When Cu8LaZn4 (space group No. 139) is calculated with r²SCAN, the formation energy is -0.1 eV/atom.
We ran r²SCAN on Ca3MgZn (space group No. 63) and found that its formation energy is -0.1 eV/atom.
We ran r²SCAN on Ca2Ga2Rh5Sb (space group No. 127) and found that its formation energy is -0.7 eV/atom.
We ran r²SCAN+U on I8NpPbTl2 (space group No. 10) and found that its formation energy is -0.9 eV/atom.
We ran r²SCAN on AgAuSe2 (space group No. 14) and found that its formation energy is -0.1 eV/atom.
When NiPt2Te4 (space group No. 12) is calculated with r²SCAN, the formation energy is -0.3 eV/atom.
We ran r²SCAN on YMg2Co9 (space group R-3m) and found that its formation energy is 0.0 eV/atom.
We ran r²SCAN on Ca3Ga2Sn2 (space group No. 12) and found that its formation energy is -0.6 eV/atom.
We ran r²SCAN on GaLaRu (space group No. 129) and found that its formation energy is -0.6 eV/atom.
When Ca5In4Zn (space group No. 123) is calculated with r²SCAN, the formation energy is -0.5 eV/atom.
We ran r²SCAN on Ni12Pt3Zn (space group P4/mmm) and found that its formation energy is -0.1 eV/atom.
We ran r²SCAN+U on Pa2NpO6 (space group P-3m1) and found that its formation energy is -3.9 eV/atom.
We ran r²SCAN on CaYbZn4 (space group No. 44) and found that its formation energy is -0.3 eV/atom.
When AgF8Li2Pb (space group No. 65) is calculated with r²SCAN, the formation energy is -2.3 eV/atom.
When Co7Cu2La3 (space group No. 166) is calculated with r²SCAN, the formation energy is 0.0 eV/atom.
We ran r²SCAN on AgBSe2 (space group C2/c) and found that its formation energy is -0.1 eV/atom.
We ran r²SCAN+rVV10 on CsLi2TlCl6 (space group Cm) and found that its formation energy is -1.7 eV/atom.
When Pu2Se6TeTl2 (space group No. 12) is calculated with r²SCAN+rVV10, the formation energy is -1.0 eV/atom.
We ran r²SCAN on ScCu6Zn6 (space group Immm) and found that its formation energy is -0.2 eV/atom.
We ran r²SCAN on BaMgSi2Zn (space group No. 119) and found that its formation energy is -0.4 eV/atom.
We ran r²SCAN on CuO4PtRb2 (space group No. 38) and found that its formation energy is -1.0 eV/atom.
We ran r²SCAN on Cu13Pd3 (space group No. 38) and found that its formation energy is -0.1 eV/atom.
Experiment gives C4H9NO3 (P212121) a formation enthalpy of -776.3 kJ/mol. When C4H9NO3 (space group No. 19) is calculated with r²SCAN+rVV10, the formation energy is -0.5 eV/atom.
We ran r²SCAN+rVV10 on K2PaBr2Cl4 (space group I4/mmm) and found that its formation energy is -2.1 eV/atom.